Simulation summary

At the DFT (PBE) level, VZrCN (P3m1) shows a lattice parameter a of 3.002 Å and a cell length c of 5.596 Å.
According to rSCAN, the hexagonal close-packed Mg (0001) surface (15.4 Å thick film) has a work function Φ of 3.83 eV. In experiments on it, the work function is 3.84 eV (hcp, (0001) face).
At the DFT (LDA) level, the Mg2PtSi (10-10) surface (P63/mmc) (7.4 Å thick film) shows a surface energy of 1.63 J m⁻².
According to HSEsol, V3CrO8 (Cmmm) has a largest local spin magnetic moment μ_spin of 2.291 μ_B.
According to HSE06@PBE, a neutral sulfur-site vacancy (V_S) in ordered GaTe0.5Se0.25S0.25 (P3m1) (calculated in a cell of 32 atoms) has a computed maximum bandgap in the neighbourhood of the Fermi energy of 0.520 eV and a computed highest occupied to lowest unoccupied eigenvalue gap of 0.520 eV.
At the DFT (PBEsol) level, a neutral O vacancy (site 2 of 2) in SiO2 (P6322) (36-atom cell, O-rich) (remark: doubtful: the cell's symmetry or starting geometry may have kept it from a lower structure) shows an E_f of 5.41 eV.
According to optB88-vdW, a 2D slab of Nb4SiTe4 (Pbam) (layer count 1) has an EA of 4.94 eV.
At the DFT (PBE) level, RuNiSi4 (C2/m) shows a D(E) averaged from about 0.4 eV below to about 0.4 eV above EF of 0.274 states/eV per atom.
According to DFT (PBE), titanium on the scandium site (Ti_Sc) in YScInN3 (I4mm) (substitution level 1/5) has a lattice parameter a of 3.328 Å, a cell length c of 14.22 Å, an average distance from the dopant site to its 6 nearest neighbors of 2.234 Å and a ΔV_atom/V_atom of -0.654 %.
According to DFT (r2SCAN), ordered Hf0.5Zr0.5N (Pmma) has a D(E) averaged from about 0.4 eV below to about 0.4 eV above EF of 0.234 states/eV per atom.
At the r2SCAN+rVV10 level, the CoNi2Si6 (100) surface (Immm) (3.8 Å thick film) shows a work function Φ of 4.71 eV.
According to PW91, Bi3Fe2NiS8 (R3m) (remark: doubtful) has a D(E) averaged from about 0.4 eV below to about 0.4 eV above EF of 0.678 states/eV per atom, a spin polarization around the Fermi energy of -6.20 % and a largest local spin magnetic moment μ_spin of 3.134 μ_B.